Computed values

When Hf4GaC2Se (space group P-6m2) is calculated with r²SCAN, the phonon-induced electrical resistivity parallel to the basal plane at 300 K is 15.49 uOhm cm, the c-axis resistivity due to electron-phonon scattering at 300 K is 34.79 uOhm cm, the electron-phonon coupling strength λ is 0.190 and the average distance an electron travels between collisions at 300 K is 15.38 nm. When Zr5Li (space group P4/mmm) is calculated with HISS, the lowest zone-center optical phonon frequency (negative if imaginary) is 54.86 cm-1. We ran PET-OMat-S (machine-learned potential) on RbMgSbCl6 (space group P312) and found that its lowest zone-center optical phonon frequency (negative if imaginary) is 36.85 cm-1. When Sn2TaSe4Te2 (space group C2/m) (+1% (001) biaxial strain, out-of-plane dimension fixed) is calculated with MS-B86bl, the density of electronic states g(E) within roughly 0.2 eV on either side of the Fermi level is 0.484 states/eV per atom. We ran BLYP on SrMgZrPt2 (space group I-4m2) and found that its density of electronic states g(E) within roughly 0.2 eV on either side of the Fermi level is 0.761 states/eV per atom. We ran HSE on Cs2Rb3KAt6 (space group Cm) and found that its energy relative to the composition-weighted average of CsK2At3 and CsRb2At3 in their P-3m1 forms is 0.870 meV atom⁻¹. When PdF4 (space group Fdd2) is calculated with HSE03 (remark: doubtful), the computed energy band gap is 2.79 eV. When SrPdO3 (space group C2/m) (-1% biaxial strain in the (010) plane) is calculated with r2SCAN+D3(BJ), the computed E_g^dir is 2.040 eV. We ran HISS on Cu2InAlSe4 (space group I-4) and found that its volume per atom is 23.1 Å^3/atom. We ran HSE on V2AlC MAX phase (space group P63/mmc) (-1% uniaxial strain along [11-20]) and found that its lowest zone-center optical phonon frequency (negative if imaginary) is 114.9 cm-1. When KCdSbCl6 (space group P312) is calculated with SevenNet-0+D3(BJ) (machine-learned potential), the bulk modulus K is 19 GPa. We ran GGA-PBEsol on Pt2Mo-type VNi2 (space group Immm) (-0.8% equibiaxial strain in (001)) and found that its lowest zone-center optical phonon frequency (negative if imaginary) is 196.7 cm-1. When Ag2CdSnS4 (space group I-42m) is calculated with DFT-LDA (remark: doubtful: it includes the strain energy of another functional's geometry), the formation energy is -0.37 eV/atom. Experimentally, Ag2CdSnS4 (phase not stated) has a formation enthalpy of -383.3 kJ/mol (298 K). We ran r2SCAN+D4 on Rb3LuBr5Cl (space group P1) and found that its CBM effective mass is 0.41 m0. We ran MACE-MPA-0 (machine-learned potential) on In4BAs4Sb (space group R3m) (at 3 gigapascals) and found that its volume per atom is 26.5 Å^3/atom. We ran r2SCAN+SOC on V10CuAg (space group C2/m) and found that its formation energy is 0.11 eV/atom. When ordered Ga0.75Al0.25Sb (space group Amm2) (+2.4% axial strain along [001] at fixed cross-section) is calculated with DFT-LDA (remark: doubtful: the gap is so narrow that the bands may be crossed or inverted), the computed E_g^dir is 0.091 eV. We ran HSE on B2 RhAl (space group Pm-3m) (-1% uniaxial strain along [110]) and found that its lowest zone-center optical phonon frequency (negative if imaginary) is 277.4 cm-1. When Ti2NiAu (space group P4mm) (+1.2% equibiaxial strain in (100)) is calculated with SCAN, the computed energy band gap is 0.00 eV. We ran r²SCAN on Ta4RhAu3 (space group I4/mmm) and found that its density of electronic states g(E) within roughly 0.2 eV on either side of the Fermi level is 0.551 states/eV per atom. We ran PET-OMAD-S (machine-learned potential) on K2ZnGeCl6 (space group R3) (-1.5% biaxial strain in the (10-10) plane) and found that its total energy per atom referenced to zero strain is 0.383 meV atom⁻¹ and its mean biaxial stress (tension positive) is -0.116 GPa. When LiScSn2O6 (space group R3) (uniaxial [0001] strain of -1.2%) is calculated with GGA-PBEsol, the total energy per atom referenced to zero strain is 0.921 meV atom⁻¹ and the stress along the uniaxial loading direction (positive for tension) is -2.128 GPa. We ran HSE on In2SnTeO8 (space group Cmmm) (at 4 gigapascals) and found that its maximum distance from Sn to its first-shell neighbors is 2.132 angstrom and its volumetric strain is -2.168 %. When TaV (space group P4/nmm) (superlattice period 4 + 4) is calculated with r²SCAN (remark: doubtful), the phonon-induced electrical resistivity parallel to the basal plane at 300 K is 24.69 uOhm cm, the c-axis resistivity due to electron-phonon scattering at 300 K is 42.70 uOhm cm, the electron-phonon coupling strength λ is 1.179 and the average distance an electron travels between collisions at 300 K is 2.296 nm. As measured, Ta0.5V0.5 (alloy, Im-3m) has an electron–phonon coupling constant of 0.558 (by McMillan's formula, McMillan formula).